Formula; Space group; Case; Method; Remark; Result; measured
Al2BiSe4; P4/nnc, tetragonal; -; r2SCAN; -; formation energy per atom -0.9 eV/atom; -
LuFe2O4; R-3m, rhombohedral; magnetic moments reversed on every other (10-10) plane; r2SCAN; -; maximum site-projected spin moment 3.492 Bohr magnetons; -
InSe (indium(II) selenide); -; atomically thin sheet, in-plane strain: +3%, biaxial; PET-OMat-S (machine-learned potential); -; "strain energy Es 9.628 meV per atom; average in-plane stress (tensile positive) 0.844 N/m"; -
MoSn3S7Te; R3m, rhombohedral; -; SevenNet-0 (machine-learned potential); without LO-TO splitting; ω_max(Γ) 291 cm^-1; -
FePt2Ni9; Cmmm; +4.5% biaxial strain in the (001) plane; PBEsol; -; magnetization M 0.8 μB per atom; -
Zr3GeO8; Pmmm, orthorhombic; -; PBE; -; volume 12 Å3/atom; Zr3GeO8 (I-42m): volume = 10.91 Å³/atom (diffraction)
Sr2InTaO6; C2/m, monoclinic; +3% equibiaxial strain in (100), other strain components zero; TPSS; -; calculated lowest direct band-gap energy E_dir 3.519 eV; unstrained Sr2InTaO6 (P21/c): band gap = 3.84 eV (powder, diffuse reflectance)
ordered W0.25Mo0.75S1.5Se0.5; Cm, monoclinic; biaxially strained by +3% in the (100) plane; r²SCAN+D3(BJ); -; me* 0.59 mₑ; -